Computed values

- Ca2MgCo2 (Immm): HSE06 (remark: doubtful: the run may have ended in a false, metastable or unconverged electronic or spin state; without LO-TO splitting) highest Γ-point phonon frequency 241 cm^-1
- Au2AgCu2Zn2 (C2/m, No. 12): PET-OMAD-S (machine-learned potential) (remark: without LO-TO splitting) highest Γ-point phonon frequency 215 cm^-1
- cubic barium zirconate (Pm-3m, No. 221), under biaxial strain of -3% in the (110) plane: r2SCAN (remark: without LO-TO splitting) highest Γ-point phonon frequency 593 cm^-1; vs measured: unstrained BaZrO3 (cubic perovskite, Pm-3m): highest zone-centre phonon = 516 cm⁻¹ (single crystal, infrared reflectivity with Kramers-Kronig analysis)
- Li5PTe (P4/mmm, No. 123): MACE-MPA-0 (machine-learned potential) (remark: without LO-TO splitting) highest Γ-point phonon frequency 438 cm^-1
- Co3Ag4Cu5 (P3m1, No. 156): SevenNet-0 (machine-learned potential) (remark: without LO-TO splitting) highest Γ-point phonon frequency 249 cm^-1
- In3IrO6 (R-3, No. 148): MACE-MPA-0 (machine-learned potential) (remark: without LO-TO splitting) highest Γ-point phonon frequency 544 cm^-1
- NiAgCu2 (P2/m, No. 10): EAM (force field) (remark: without LO-TO splitting) highest Γ-point phonon frequency 252 cm^-1
- Lu3NbO7 (Cmcm, No. 63): r2SCAN (remark: without LO-TO splitting) highest Γ-point phonon frequency 926 cm^-1
- CaMgS2 (Pmmn, No. 59): MACE-MPA-0 (machine-learned potential) (remark: without LO-TO splitting) highest Γ-point phonon frequency 397 cm^-1
- AsSeI (C2/m): MACE-MPA-0+D3(BJ) (machine-learned potential) (remark: without LO-TO splitting) highest Γ-point phonon frequency 253 cm^-1
- Mg3Y3PtAuAl (P-6, No. 174): MACE-MPA-0 (machine-learned potential) (remark: without LO-TO splitting) highest Γ-point phonon frequency 252 cm^-1
- Ti3Mo2Cu (P4/mmm, No. 123): PBEsol (remark: without LO-TO splitting) highest Γ-point phonon frequency 288 cm^-1